Simulation summary

Compound & Space group & Case & Functional & Volume [Å³/atom] & lab value \\
\hline
GaGeMn & P4/nmm & ε_[100] = -1.6%, uniaxial & AM05 & 14.3 & - \\
AgBC$_4$N$_4$ & P-43m & ε_[111] = +0.75%, uniaxial & r²SCAN & 19.0 & - \\
BaSi$_2$ & C2/m & - & r²SCAN & 26.0 & BaSi2 (P-3m1): volume = 25.20 Å³/atom (diffraction) \\
WTiV2C4 & Pmm2 & - & r²SCAN & 9.9 & - \\
ordered CuTi$_2$Sb$_{0.5}$P$_{2.5}$ & Fmm2 & - & GGA-PBEsol & 14.8 & - \\
Na2MoO2S2 & C2/c & - & HSE & 21.8 & - \\
lonsdaleite (C) & P6$_3$/mmc & starting from the lonsdaleite prototype & rev-vdW-DF2 & 5.7 & volume = 5.56 Å³/atom (diffraction) \\
La2ZrScGe2 & Immm & - & GGA-PBEsol & 24.6 & - \\
Ca6Sn2O & Fm-3m & - & HSE & 26.6 & - \\
CdCs$_2$I$_6$Sn & Fm-3m & - & HSE & 45.8 & - \\
O$_4$SnTi & Pmma & superlattice period 2 + 2 & GGA-PBEsol & 12.6 & - \\
CsK2InCl4 & P2/m & - & HSE & 35.2 & - \\
Zr2CO & R-3m & at 4 GPa & GGA-PBEsol & 12.1 & - \\
Ge$_3$Pb$_3$Sn$_4$ & R3m & - & HSE & 33.2 & - \\
NaSbSe$_2$ & R-3m & +1.5% equibiaxial strain in (11-20) & MS0 & 26.3 & - \\
Sr2ScBiO6 & R-3 & - & SevenNet-0+D3(BJ) (machine-learned potential) & 14.1 & - \\